Simulation summary

[PET-OMat-S+D3(BJ) (machine-learned potential)] WSeTe (space group P63mc): average volume per atom = 22.1 Å³/atom
[PET-OMAD-S (machine-learned potential)] LaY (space group P-6m2): average volume per atom = 32.8 Å³/atom
[DFT (r2SCAN)] MoP (space group Cmcm): average volume per atom = 14.0 Å³/atom; vs experiment: MoP (P-6m2): volume 14.35 Å³/atom (diffraction)
[DFT (PBEsol)] ordered W0.5Mo0.5N (space group P-3m1), under biaxial strain of +1% in the (11-20) plane: average volume per atom = 10.0 Å³/atom
[DFT (r2SCAN)] ordered Ta0.5Nb0.5P (space group Imm2), Imm2 atomic arrangement with 50% mixed pairs: average volume per atom = 15.8 Å³/atom
[DFT (PBE)] W3Mo4 (space group Fmmm), under biaxial strain of -0.8% in the (001) plane: average volume per atom = 15.8 Å³/atom
[optB88-vdW] ordered Ge0.625Si0.375 (space group Cm), under biaxial strain of +3% in the (001) plane: average volume per atom = 23.6 Å³/atom
[SevenNet-l3i5 (machine-learned potential)] CaB2PtO6 (space group R-3), +1.5% biaxial strain in the (10-10) plane: average volume per atom = 11.2 Å³/atom
[DFT (LDA)] CdZnTe2 (space group P3m1): average volume per atom = 30.5 Å³/atom
[WC] NaCl-type potassium iodide: average volume per atom = 43.6 Å³/atom; vs experiment: volume 44.09 Å³/atom (diffraction)
[SevenNet-l3i5 (machine-learned potential)] PbZnTe2 (space group P3m1): average volume per atom = 37.0 Å³/atom
[rSCAN] FeSi-type manganese silicide, under biaxial strain of +3% in the (111) plane (remark: doubtful): average volume per atom = 12.3 Å³/atom; vs experiment: unstrained MnSi (P213): volume 11.82 Å³/atom (diffraction)
[DFT (PBE)] Co3Pd (space group Imm2), moments aligned ferromagnetically: average volume per atom = 12.2 Å³/atom
[PBE+D3] CsCl-type lithium chloride: average volume per atom = 17.5 Å³/atom; vs experiment: LiCl (Fm-3m): volume 17.00 Å³/atom (diffraction)
[GFN1-xTB (tight binding)] Ga2AlP2As (space group P3m1), under biaxial strain of -1.2% in the (0001) plane: average volume per atom = 22.0 Å³/atom
[DFT (PBE)] LaMn5Al7 (space group C2): average volume per atom = 15.5 Å³/atom
[DFT (PBE)] MnFePt2Ni4 (space group C2/m), +1.5% uniaxial strain along [001]: average volume per atom = 12.8 Å³/atom
[MACE-MPA-0 (machine-learned potential)] Ba3TaTi2O9 (space group P4/mmm), under biaxial strain of -1% in the (001) plane: average volume per atom = 13.5 Å³/atom
[PET-OMat-S (machine-learned potential)] Sn5SSe2Te2 (space group Cm): average volume per atom = 29.5 Å³/atom
[PET-OMAD-S+D3(BJ) (machine-learned potential)] Al3P2As (space group P3m1), -0.5% axial strain in the [0001] direction: average volume per atom = 20.6 Å³/atom
[DFT (PBE)] hafnium germanate (HfGeO4) (space group P-4m2): average volume per atom = 10.8 Å³/atom; vs experiment: HfGeO4 (I41/a): volume 10.34 Å³/atom (diffraction)
[DFT (PBEsol)] Mg4Ga2O7 (space group P6_3/mmc), at 4 GPa: average volume per atom = 11.0 Å³/atom
[MS2] zinc-blende GaAs (space group F-43m): average volume per atom = 23.0 Å³/atom; vs experiment: volume 22.59 Å³/atom (diffraction)
[DFT (PBE)] Hg2ZnS2Se (space group I-4m2): average volume per atom = 25.8 Å³/atom